Computed values

When Cs₂CuAuCl₆ [I4/mmm, No. 139] is calculated with PBEsol, the bulk modulus is 19 GPa. When LiN₃ [R3̄m, No. 166] is calculated with evGW0@r2SCAN, the computed band gap is 7.56 eV. When In₂Al₄As₃P₃ [P3m1, No. 156] ((0001) biaxial strain, ε = +0.75%) is calculated with r2SCAN, the mean electron effective mass is 0.36 m_e. When Sc₅CuSe₆S₂ [R3m, No. 160] ((0001) biaxial strain, ε = -0.5%) is calculated with HSE06, the strain normal to the (0001) plane is 0.435 %. When HgZnS₂ [R3m, No. 160] is calculated with Stillinger-Weber (force field) (remark: without LO-TO splitting), the highest zone-center phonon frequency is 450 cm-1. We ran LDA on beta-quartz-type AlPO₄ and found that its computed smallest direct gap is 5.487 eV. When KSrGeO₃F [P6̄m2, No. 187] is calculated with LDA (remark: doubtful: it includes the strain energy of another functional's geometry), the formation energy is -2.35 eV/atom. We ran PBEsol on KFeHf₂O₆ [Amm2, No. 38] (remark: not the ground state; doubtful) and found that its mean electron effective mass is 4.30 m_e. We ran MGGAC on C17H22O5S [P1] and found that its computed band gap is 3.81 eV. We ran B1WC on CuAlSTe [Pmm2, No. 25] and found that its computed band gap is 1.19 eV. We ran MACE-MPA-0 (machine-learned potential) on BaMg₂LaFe [P4/mmm, No. 123] ((001) biaxial strain, ε = -2%) and found that its volume is 28.4 Å³/atom. We ran r2SCAN on CuGe₄Se₃Te₂ [I4mm, No. 107] (under 3 GPa pressure) and found that its volume is 22.0 Å³/atom. When TaCoNiGa [F4̄3m, No. 216] is calculated with PBEsol, the lattice constant a is 5.886 Å, the density is 12.00 g/cm³ and the mean distance to the nearest neighbour is 2.549 Å. When wurtzite MgS [P6₃mc, No. 186] (initialized in the wurtzite phase) is calculated with r2SCAN-L, the volume is 22.2 Å³/atom. Experiment gives MgS (Fm-3m) a volume of 17.61 Å³/atom (diffraction). We ran HSE06 on LaAlO₃ [Pm3̄m, No. 221] (at the lattice parameters of LaFeO₃) and found that its computed smallest direct gap is 4.941 eV. In experiments on unstrained LaAlO3 (perovskite, R-3c), the band gap is 5.6 eV. We ran WC on SnSiGeO₆ [P1, No. 1] and found that its mean electron effective mass is 0.49 m_e. When Pb2Zn6Se4Te3S [Fmm2] is calculated with HSE06, the volume is 28.2 Å³/atom. When Mn2Ni4PtPd [Pmmm] (+1.5% biaxial strain in the (001) plane) is calculated with MACE-MPA-0 (machine-learned potential), the energy relative to the unstrained cell is 4.147 meV/atom and the mean in-plane stress, positive in tension is 3.357 GPa. We ran PBEsol on an isolated sheet of NbReSe₄ and found that its computed band gap is 1.29 eV. We ran PBEsol+SOC on HfFe₄Al₈ [I4/mmm, No. 139] (under 5 GPa pressure) and found that its density of states within about 0.4 eV of the Fermi level is 0.537 states/eV per atom, its largest spin moment on one atom is 1.237 μB and its largest orbital moment on one atom, in size is 0.031 μB. We ran optPBE-vdW on cyclohexasulfur (S) and found that its onset of strong absorption (10 per μm) is 2.801 eV, its reflectance at 589 nm is 23.14 %, its refractive index at 589 nm is 2.854, its extinction coefficient at 589 nm is 0.015, its refractive index at 193 nm is 1.793 and its extinction coefficient at 193 nm is 0.460. In experiments on S (Fddd), the refractive index is 2.038 (native sulphur). We ran optB88-vdW on Au₂ZnGa₃ [P4₂/mcm, No. 132] and found that its density of states within about 0.4 eV of the Fermi level is 0.329 states/eV per atom. When In₂W₃O₁₂ [Pbcn, No. 60] is calculated with r2SCAN+D3(BJ)-ATM, the volume is 18.4 Å³/atom. Experimentally, it has a volume of 18.38 Å³/atom (diffraction). When SrTi₂O₄ [Cmcm, No. 63] is calculated with r2SCAN, the volume is 11.4 Å³/atom. We ran HSE06 on Cs₄RbCuSb₂ [R3̄m, No. 166] (+2% uniaxial deformation along [11̄00], cell otherwise fixed) and found that its mean electron effective mass is 0.20 m_e. We ran PET-OMat-S (machine-learned potential) on PdCu₂Li₂ [R3̄m, No. 166] (at the lattice parameters of PdCu₂Zn₂) and found that its elastic constant C44 is 16.54 GPa, its Poisson's ratio (Hill average) is 0.349, its longitudinal speed of sound in a polycrystal is 3.525 km/s, its transverse speed of sound in a polycrystal is 1.700 km/s and its elastic Debye temperature is 239.2 K. We ran r2SCAN on AsGa₃N₄ [Pmm2, No. 25] and found that its computed band gap is 0.00 eV. We ran M06-SX on TaSi₃C₄ [Amm2, No. 38] (under 6 GPa pressure) and found that its computed band gap is 0.00 eV. When Pt3Al [Pm-3m] (-1.6% biaxial strain in the (110) plane) is calculated with vdW-DF3-opt2, the density of states within about 0.2 eV of the Fermi level is 0.666 states/eV per atom, the mean Fermi velocity is 3.942 10⁵ m/s, the energy relative to the unstrained cell is 9.862 meV/atom and the mean in-plane stress, positive in tension is -6.431 GPa. When C₈H₇Cl₄N₂O₂ [P2₁/m, No. 11] (under 3 GPa pressure) is calculated with r2SCAN+D3(BJ), the lattice constant a is 3.557 Å, the lattice constant b is 16.11 Å, the lattice constant c is 8.478 Å, the density is 2.132 g/cm³, the mean distance to the nearest neighbour is 1.266 Å and the shortest distance from H to its first shell of neighbours is 1.013 Å. Experimentally, C8H7Cl4N2O2 (P21/m) has a = 3.793, b = 16.716, c = 8.855 Å (single crystal, 100 K, single-crystal X-ray diffraction, on the paper's own axes). We ran rev-vdW-DF2 on CaLaMn₄Ge₄ [P4/mmm, No. 123] and found that its net magnetic moment is 0.76 μB/atom. When BeSnPSb [Cc, No. 9] is calculated with HSE06, the volume is 23.4 Å³/atom.